Compound & Space group & Case & Method & Remark & Result & experimental value \\
\hline
Fe$_{6}$PtPd$_{5}$ & #123 & -2.4% uniaxial strain along [100], other dimensions held & GGA-PBE & - & avg. NN distance r$_{NN}$ 2.643 Å; shortest Pt nearest-neighbour distance 2.643 Å; distance from Pt to its farthest first-shell neighbor 2.708 Å & - \\
ordered PtNiGe$_{0.5}$Si$_{1.5}$ & #6 & +1.6% biaxial strain in the (100) plane & GGA-PBE & - & distance from Ni to its farthest first-shell neighbor 3.077 Å; (100) out-of-plane strain -1.500 % & - \\
27R-SiC & - & +1.2% biaxial strain in the (0001) plane & GGA-PBEsol & - & lattice parameter along the a axis 3.117 Å; lattice constant c 67.87 Å; volumetric mass density 3.148 g cm⁻³; avg. NN distance r$_{NN}$ 1.895 Å; shortest C nearest-neighbour distance 1.892 Å; distance from C to its farthest first-shell neighbor 1.904 Å & unstrained SiC (27R, R3m): a = 3.073, c = 67.86 Å, density = 3.21 g/cm³ \\
Ru5Ir & P-6m2 & +2.4% uniaxial strain along [1-100], other dimensions held & DFT-LDA & doubtful: the k-mesh, or the interpolation on it, may be too coarse & density of states within about 0.2 eV of the Fermi energy 0.827 states/eV per atom & - \\
FeSi & #216 & - & r²SCAN & doubtful & mean atomic volume 18.9 Å^3/atom & - \\
ordered Na$_{0.5}$Li$_{0.5}$TaO$_{3}$ & #155 & - & HSE06@PBE & - & calculated bandgap 4.88 eV & - \\
TiRuO$_{4}$ & #113 & +1% uniaxial strain along [001], other dimensions held & r²SCAN & - & density of states within about 0.4 eV of the Fermi energy 0.477 states/eV per atom & - \\
AgBr & #225 & on the lattice of AgCl & GGA-PBEsol & - & Voigt–Reuss–Hill shear modulus 12.54 GPa; isotropic Young's modulus in the Voigt–Reuss–Hill (VRH) scheme 36.06 GPa; elastic stiffness coefficient c$_{11}$ 163.6 GPa; elastic stiffness coefficient c$_{12}$ 64.18 GPa; elastic stiffness coefficient c$_{44}$ 2.34 GPa & unstrained AgBr (rock salt, Fm-3m): shear modulus = 8.78 GPa (single crystal, 300 K, Hill average of measured single-crystal constants, ultrasonic pulse) \\
ordered Cd$_{0.2}$Mg$_{0.8}$S$_{0.6}$Se$_{0.4}$ & #160 & - & DFT-LDA & - & CBM effective mass 0.21 m0 & - \\
ordered In$_{0.5}$Ga$_{0.5}$Se$_{0.75}$Te$_{0.25}$ & #8 & - & PBE+D3(BJ) & without LO-TO splitting & highest optical phonon frequency at Γ 276 1/cm & - \\
Y$_{4}$AsO$_{4}$Cl & #10 & -1% uniaxial strain along [010] & DFT-LDA & - & hole eff. mass (directional harmonic avg.) 0.623 m0; E(ε) − E(0) 0.797 meV atom⁻¹; uniaxial stress σ (positive in tension) -1.584 GPa & - \\
hexagonal diamond Si & P63/mmc & +0.8% uniaxial strain along [0001] & rSCAN & - & mean atomic volume 20.2 Å^3/atom & unstrained Si (Fd-3m): volume = 20.02 Å³/atom (diffraction) \\
KLaTi$_{2}$O$_{6}$ & #38 & -1% biaxial strain in the (001) plane & GGA-PBEsol & - & lattice parameter along the a axis 7.723 Å; lattice parameter b 5.440 Å; lattice constant c 5.534 Å; volumetric mass density 5.281 g cm⁻³; avg. NN distance r$_{NN}$ 2.070 Å; shortest O nearest-neighbour distance 1.884 Å & - \\
WMo$_{2}$N$_{3}$ & #187 & - & MACE-MPA-0 (machine-learned potential) & - & mean atomic volume 9.9 Å^3/atom & - \\
RuRhCo2Al4 & Pmm2 & +1% uniaxial strain along [001] & GGA-PBEsol & - & density of states within about 0.4 eV of the Fermi energy 0.403 states/eV per atom; E(ε) − E(0) 1.113 meV atom⁻¹; uniaxial stress σ (positive in tension) 3.111 GPa & - \\
YAl$_{4}$BN$_{6}$ & #156 & at 3 GPa & PET-OMat-S (machine-learned potential) & - & mean atomic volume 10.8 Å^3/atom & - \\